DFT results

GaAl2P3 (Cc, no. 9) by r²SCAN => volume 20.5 Å³ per atom
CdGa2SiAs4 (I-4, no. 82) by r2SCAN+rVV10 => energy of formation -0.28 eV per atom
Tl2HfO3 (Cmcm, no. 63) by HSE => theoretical least direct gap 3.33 eV
Li2CuP (P63/mmc) by rev-vdW-DF2 => volume 13.4 Å³ per atom [experiment: volume 13.67 Å³/atom (150 K, diffraction)]
Tl3PS4 (Pnma, no. 62) by HSE => theoretical least direct gap 2.63 eV, theoretical band gap with spin-orbit coupling 2.42 eV [experiment: band gap 2.2 eV (from P K emission and absorption edges, error 0.3 eV, X-ray emission and absorption), band gap 2.0 eV (from S K emission and absorption edges, error 0.2 eV, X-ray emission and absorption)]
Rb2CaHfO4 (P2/c, no. 13), (100) facet by band alignment in G0W0 (on r2SCAN's bands) => ionisation energy by G0W0 2.72 eV, electron affinity by G0W0 -3.45 eV
LiRhCdSn (R-3m, no. 166), (01-12) facet by RPBE => adsorption energy of H by RPBE -0.18 eV
Mg2In12Sn10PTe23 (Imm2, no. 44), (011) facet by r2SCAN+rVV10 => surface energy 0.39 J/m²
ZrCuSb (F-43m, no. 216) by r²SCAN => net moment 0.00 μB per atom
TlHf2AsSe2 (P-3m1, no. 164) by r2SCAN+rVV10 => volume 23.9 Å³ per atom
TeSe (P1, no. 1) by r2SCAN+rVV10 => energy of formation -0.01 eV per atom
Li3Cu2Al5S10 (P21) by r2SCAN, without spin-orbit coupling, over all directions => mean electron mass 0.36 electron masses
SrZn11 (I41/amd, no. 141) by r²SCAN => shear modulus 58 GPa, Young's modulus 141 GPa
Sr2MgCdSb2Te (R3m) by r2SCAN+rVV10 => net moment 0.00 μB per atom
K4Pd2GeSi9S24 (P4/n) by r²SCAN => shear modulus 10 GPa, Young's modulus 24 GPa
SrCa4O5 (I4/m, no. 87), (001) facet by the study of adsorption in HSE06+D4 (starting from r2SCAN's structures) => adsorption energy of F by HSE06+D4 0.95 eV
Na15CuSi16O16N16 (P1, no. 1) by r²SCAN => bulk modulus 108 GPa
BaNbReO7 (R-3, no. 148) by r²SCAN => volume 15.6 Å³ per atom
LiSrLa3ZnSb2O12 (R3, no. 146) by r²SCAN => theoretical band gap 4.04 eV
TcGe2 (I4/mmm, no. 139), elements: metals by r²SCAN => energy of the cheapest swap of two unlike atoms 1.81 eV
La4Zn3O9 (Pnma, no. 62) by r2SCAN+U => bulk modulus 107 GPa
scheelite-type ZrGeO4 by GGA-PBEsol => energy of formation -2.64 eV per atom
Y2W2O7 (I41/a, no. 88) by r2SCAN+U => bulk modulus 200 GPa
CsSrMgF5 (P4/nmm, no. 129), (101) facet by r2SCAN+rVV10 => surface energy 0.55 J/m²
CePO4 (P6222) by r2SCAN+U => energy of formation -3.34 eV per atom [experiment: CePO4 (P21/c): formation enthalpy -1964 kJ/mol (powder, 298 K, oxide melt solution calorimetry)]
Sr2Pd6Si (Fm-3m) by a learned potential, on a structure that the potential relaxed and DFT didn't => volume by a learned potential, on a structure that it relaxed and DFT didn't 18.09 Å³ per atom, formation energy by a learned potential, on a structure that it relaxed and DFT didn't -0.686 eV per atom, energy above rivals by a learned potential, on a structure that it relaxed and DFT didn't 12 meV per atom
Fe4GeAs (P-62m, no. 189) by r²SCAN => net moment 1.69 μB per atom
Rh16(BO3)15(NO3) (R3, no. 146) by B3LYP => theoretical band gap with spin-orbit coupling 2.73 eV, density 5.84 g/cm³, energy above competing phases 34 meV/atom
Re2Fe (I4/mmm, no. 139) by r²SCAN => volume 13.8 Å³ per atom
In2Mo2N3 (P-6m2, no. 187) by r2SCAN+rVV10 => net moment 0.00 μB per atom
ReMnIr2 (P4/mmm) by r²SCAN => energy of formation -0.34 eV per atom
R-Nb2O5 (C2/m), (001) surface by r2SCAN+rVV10 => semilocal ionisation energy 8.60 eV, semilocal electron affinity 5.98 eV [experiment: Nb2O5 (phase not stated): ionisation energy 7.79 eV, electron affinity 4.25 eV]